white P (P-1) | PET-MAD-S 1.6+D3(BJ) (machine-learned potential) | lowest optical phonon at the zone centre (negative if imaginary) 19.54 cm⁻¹
PbSiS2Se2 (C2, #5) | PET-OMAD-S (machine-learned potential) | formation energy -0.27 eV/atom
NaIH6 (R-3m, #166) | DFT (r2SCAN) | static dielectric constant 12.6
InSi3C3N (Pm, #6) | DFT (r2SCAN) | volume 11.4 Å³/atom
InAg2 (C2/c, #15) | hybrid DFT (HSE06) (remark: doubtful: it includes the strain energy of another functional's geometry) | formation energy -0.06 eV/atom
PtRuTi (P63/mmc, #194) | DFT (LDA) | density of states within about 0.2 eV of the Fermi level 0.611 states/eV per atom
InLaO3 (P63/mmc, #194), uniaxial strain ∥ [11-20]: -1% | DFT (PBEsol) (remark: without LO-TO splitting) | highest zone-center phonon 618 cm-1
In2AlAs2N (Imm2) | DFT (PBEsol) | lowest optical phonon at the zone centre (negative if imaginary) 42.46 cm⁻¹
IrTi2Si3 (P4/mmm, #123) | TM | volume 13.8 Å³/atom
Nb3Ta2C2N3 (P-6m2, #187) | DFT (PBEsol) | density of states within about 0.2 eV of the Fermi level 0.424 states/eV per atom | shear modulus (Hill average) 196.9 GPa | Young's modulus (Hill average) 491.0 GPa | elastic constant C11 578.2 GPa | elastic constant C12 207.3 GPa | elastic constant C13 132.1 GPa
In3Ga3Sb2AsP3 (Cm) | DFT (PBEsol) | bulk modulus 60 GPa
Zn2Mg2S3Te (Cmmm, #65), lattice fixed to that of Mg2Cd2S3Te | DFT (r2SCAN) (remark: without LO-TO splitting) | highest zone-center phonon 260 cm-1
Zn3HgMgS3Te2 (Cm, #8) | hybrid DFT (HSE06) | lowest optical phonon at the zone centre (negative if imaginary) 32.04 cm⁻¹
Hg2Cd3MgTe6 (P3m1, #156), +3.6% [1-100] uniaxial strain, lateral dimensions fixed | MACE-MPA-0 (machine-learned potential) | lowest optical phonon at the zone centre (negative if imaginary) 17.41 cm⁻¹
IrRh3Mg4 (R-3m, #166) | DFT (PBEsol) | density of states within about 0.2 eV of the Fermi level 0.774 states/eV per atom | shear modulus (Hill average) 63.82 GPa | Young's modulus (Hill average) 165.3 GPa | elastic constant C11 235.9 GPa | elastic constant C12 92.55 GPa | elastic constant C13 75.24 GPa
GaAlSe5 (I-4, #82) | DFT (LDA) | electron effective mass 0.20 m_e
RbK2TlBr4 (P2/m) | DFT (PBEsol) | elastic Debye temperature 139.6 K
La2EuO4I (P4/mmm, #123) | DFT (PBEsol) | formation energy -3.08 eV/atom
AuRbS (Cmcm, #63) | DFT (PBEsol) | volume 29.4 Å³/atom [experiment: volume 29.63 Å³/atom (diffraction)]
Pd4Ag4Ge (I4/mmm, #139) | r2SCAN+rVV10 | volume 15.7 Å³/atom
Pb3SnSeTe3 (P4/mmm) | hybrid DFT (HSE06) | lowest optical phonon at the zone centre (negative if imaginary) -51.74 cm⁻¹
CdNa2Cl2Br2 (I4/mmm, #139) | WC (remark: without LO-TO splitting) | highest zone-center phonon 273 cm-1
Ti4InC2P (P-6m2) | DFT (PBEsol) | resistivity at 300 K 20.4 μΩ cm
Ba2GeO4 (I4/mmm) | SOGGA11-X | computed band gap 6.25 eV